orthorhombic GeS (space group Pnma) (-1.5% biaxial strain in the (100) plane) was studied in rev-vdW-DF2, where its effective mass of electrons equals 0.24 m_0.

Within revPBE, tetragonal zirconium(IV) oxide is found to have a lowest Γ-point phonon frequency excluding acoustic modes (imaginary reported as negative) of 54.19 cm⁻¹.

Within DFT (PBE), tetragonal GaIn2As3 (space group I-4m2, no. 119) (remark: without LO-TO splitting) is found to have a highest phonon wavenumber at q = 0 (without LO–TO splitting) of 235 cm⁻¹.

β-tin elemental silicon (-1.2% uniaxial strain along [110]) was studied in r2SCAN meta-GGA, where its lowest Γ-point phonon frequency excluding acoustic modes (imaginary reported as negative) equals 135.4 cm⁻¹.

rhombohedral InSbSe3 (space group R3m, no. 160) (+0.75% biaxial strain in the (0001) plane) was studied in HSEsol, where its calculated minimum vertical band gap equals 0.880 eV. Experimentally, unstrained InSbSe3 (Pnma) has a band gap of 0.92 eV (optical measurement).

cubic Sn4Ge3C (space group P-43m, no. 215) was studied in DFT-LDA (remark: doubtful), where its DOS within ~0.2 eV of E_F equals 0.123 states/eV per atom.

trigonal ReW3S5Se3 (space group P3m1, no. 156) was studied in PET-OMat-S (machine-learned potential) (remark: doubtful: it includes the strain energy of another functional's geometry), where its heat of formation equals -0.6 eV per atom.

Within PBEsol+D3(BJ), trigonal Hg2SSe (space group P3m1, no. 156) (-1.2% biaxial strain in the (0001) plane) is found to have a volume of 26 Å3/atom.

W2S3Se (space group P3m1) (at 1.5 GPa) was studied in HSE06@PBE, where its calculated minimum vertical band gap equals 1.954 eV.

Within DFT (PBEsol), orthorhombic MoWTa (space group Fmm2, no. 42) (+3% uniaxial strain along [100]) is found to have a DOS within ~0.2 eV of E_F of 0.503 states/eV per atom and a Fermi-surface average of v_F of 7.125 10⁵ m/s.

InGa3AlP5 (space group R3m) was studied in PET-OMat-S (machine-learned potential), where its heat of formation equals -0.4 eV per atom.

trigonal Mo2TiSn2S10 (space group P-3m1, no. 164) was studied in DFT-LDA (remark: doubtful: it includes the strain energy of another functional's geometry), where its heat of formation equals -0.8 eV per atom.

Within GFN1-xTB (tight binding), monoclinic Mo3TaS6Se2 (space group Pm, no. 6) (-2% biaxial strain in the (001) plane) is found to have a calculated energy gap of 0.0 eV.

Within DFT (PBE), orthorhombic zinc silicon diphosphide (space group Pmn2_1, no. 31) is found to have a volume of 20 Å3/atom.

SrPbZrTiO6 (space group P4mm) (-1.5% uniaxial strain along [001]) was studied in DFT (PBEsol), where its average transverse strain equals 0.432 %.

Within B3LYP, orthorhombic GeSiO4 (space group C222_1, no. 20) is found to have a calculated energy gap of 6.4 eV.